Computed values

Task: estimate the r2SCAN+rVV10 result for the (110) facet of ordered Ga$_{0.25}$Al$_{0.75}$Sb in #215 (outermost layer GaAlSb$_2$, subsurface Al$_2$Sb$_2$, from the bulk band edges).
Answer: ionization potential 5.00 eV

Task: estimate the r2SCAN meta-GGA result for the (110) facet of double perovskite Ba$_2$MgTeO$_6$ (outermost layer 2 O, subsurface Ba$_2$MgTeO$_2$, from the bulk band edges).
Answer: ionization potential 6.45 eV

When ZnO (P63mc) is measured, the ionisation energy is 8 eV (approximate).
Q: What does r2SCAN meta-GGA give for the (100) facet of zinc-blende ZnO (outermost layer half a plane of Zn, subsurface O, from the bulk band edges)?
A: The ionization potential is 5.37 eV.

Task: estimate the HSE06 hybrid DFT result for the (001) facet of Sr$_5$Ge$_2$N$_6$ in #15 (outermost layer Sr, subsurface N, from the bulk band edges).
Answer: ionization potential 2.66 eV

Q: What does HSE06 hybrid DFT give for the (101) surface of MgMn2Se3 in Immm (ending in MnSe over MgSe, from the bulk band edges)?
A: The ionization potential is 5.31 eV.

Task: estimate the r2SCAN meta-GGA result for the (102) surface of Zn3BeS4 in I-42m (ending in S over Zn3BeS2, from the bulk band edges).
Answer: ionization potential 6.41 eV

Task: estimate the r2SCAN+rVV10 result for the (001) facet of CsGaCl$_4$ in #62 (outermost layer Cl, subsurface Cl and CsCl$_2$, from the bulk band edges).
Answer: ionization potential 8.17 eV

Q: What does r2SCAN meta-GGA give for the (110) facet of HfGe$_2$O$_6$ in #15 (outermost layer O, subsurface O and Hf, from the bulk band edges)?
A: The ionization potential is 7.63 eV.

Task: estimate the r2SCAN+U result for the (110) facet of Cr(BF$_4$)$_2$ in #15 (outermost layer F, subsurface 3 F, from the bulk band edges).
Answer: ionization potential 7.50 eV

Q: What does r2SCAN+rVV10 give for the (110) facet of Cu$_2$MgSnTe$_4$ in #121 (outermost layer MgSnTe$_2$, subsurface Cu$_2$Te$_2$, from the bulk band edges)?
A: The ionization potential is 5.11 eV.

Q: What does HSE06 hybrid DFT give for the (10$\bar{1}$0) facet of LaCuO$_2$ in #194 (outermost layer CuO$_2$, subsurface 2 La, from the bulk band edges)?
A: The ionization potential is 5.68 eV.

Q: What does HSE06 hybrid DFT give for the (111) facet of Ni$_3$O$_4$ in #65 (outermost layer Ni, subsurface O, from the bulk band edges)?
A: The ionization potential is 6.21 eV.

Q: What does HSE06 hybrid DFT give for the (001) facet of beta-BeO (outermost layer BeO, subsurface BeO, from the bulk band edges)?
A: The ionization potential is 8.30 eV.

Task: estimate the HSE06 hybrid DFT result for the (111) facet of TmNiBi in #216 (outermost layer Bi, subsurface Ni, from the bulk band edges) (remark: 4f levels left out).
Answer: ionization potential 4.68 eV

Q: What does r2SCAN meta-GGA give for the (30-1) surface of Cd2OS in Cm (ending in OS (out of CdO2S2) over 2 Cd, from the bulk band edges)?
A: The ionization potential is 6.08 eV.

Task: estimate the HSE06 hybrid DFT result for the (001) facet of GeTe$_2$ in #122 (outermost layer half a plane of Ge, subsurface 2 Te, from the bulk band edges).
Answer: ionization potential 5.47 eV

Task: estimate the r2SCAN+U result for the (10$\bar{1}$1) facet of TiVO$_3$ in #161 (outermost layer half a plane of O, subsurface V, O and Ti, from the bulk band edges).
Answer: ionization potential 3.28 eV

Task: estimate the HSE06 hybrid DFT result for the (10$\bar{1}$0) facet of BaSb$_2$O$_6$ in #162 (outermost layer half a plane of BaO$_2$, subsurface Sb, from the bulk band edges).
Answer: ionization potential 7.74 eV

Q: What does r2SCAN+rVV10 give for the (100) facet of C$_4$H$_6$O$_7$Sr in #4 (outermost layer O, subsurface half a plane of H and H, from the bulk band edges)?
A: The ionization potential is 6.95 eV.

Experimentally, CuSCN (beta-CuSCN, P63mc) has an ionisation energy of 5.72 eV (film, synchrotron photoelectron spectroscopy).
Task: estimate the r2SCAN meta-GGA result for the (21$\bar{3}$0) facet of β-CuSCN in #186 (outermost layer CuSCN, subsurface CuSCN, from the bulk band edges).
Answer: ionization potential 5.13 eV

Task: estimate the r2SCAN meta-GGA result for the (10$\bar{1}$1) facet of AgScSe$_2$ in #164 (outermost layer half a plane of Ag, subsurface Se, from the bulk band edges).
Answer: ionization potential 5.48 eV

Q: What does HSE06 hybrid DFT give for the (112) facet of cristobalite-type BPO$_4$ (outermost layer half a plane of O, subsurface 2 O and BP, from the bulk band edges)?
A: The ionization potential is 11.45 eV.

Q: What does r2SCAN+rVV10 give for the (001) facet of K$_3$NbS$_4$ in #62 (outermost layer S, subsurface 2 K, from the bulk band edges)?
A: The ionization potential is 4.78 eV.

Q: What does r2SCAN meta-GGA give for the (001) facet of Ba$_2$Cu$_2$ThS$_5$ in #12 (outermost layer Cu, subsurface BaS, from the bulk band edges)?
A: The ionization potential is 3.96 eV.

Q: What does HSE06 hybrid DFT give for the (110) surface of CuAlTeSe in Cc (ending in Cu over Te and Cu, from the bulk band edges)?
A: The ionization potential is 5.50 eV.

Q: What does HSE06 hybrid DFT give for the (100) facet of Ni$_2$V$_2$O$_7$ in #14 (outermost layer O, subsurface O, from the bulk band edges)?
A: The ionization potential is 9.16 eV.

Q: What does r2SCAN meta-GGA give for the (100) surface of LiAlSi in F-43m (ending in Si over LiAl, from the bulk band edges)?
A: The ionization potential is 4.87 eV.

Task: estimate the HSE06 hybrid DFT result for the (001) facet of Bi$_2$ZnF$_{12}$ in #2 (outermost layer F, subsurface F and F, from the bulk band edges).
Answer: ionization potential 12.17 eV

Task: estimate the HSE06 hybrid DFT result for the (100) facet of zircon-type ThGeO$_4$ (outermost layer O, subsurface ThGeO$_2$, from the bulk band edges).
Answer: ionization potential 8.34 eV

Task: estimate the r2SCAN+rVV10 result for the (001) facet of Pb$_3$SI$_3$Br in #11 (outermost layer I, subsurface Pb, from the bulk band edges).
Answer: ionization potential 5.77 eV

Q: What does r2SCAN+rVV10 give for the (103) facet of BaMg$_2$Sb$_2$ in #139 (outermost layer Mg, subsurface Sb, from the bulk band edges)?
A: The ionization potential is 3.81 eV.

Task: estimate the HSE06 hybrid DFT result for the (11$\bar{2}$0) facet of beta-Si$_3$N$_4$ (outermost layer half a plane of N, subsurface Si, from the bulk band edges).
Answer: ionization potential 6.64 eV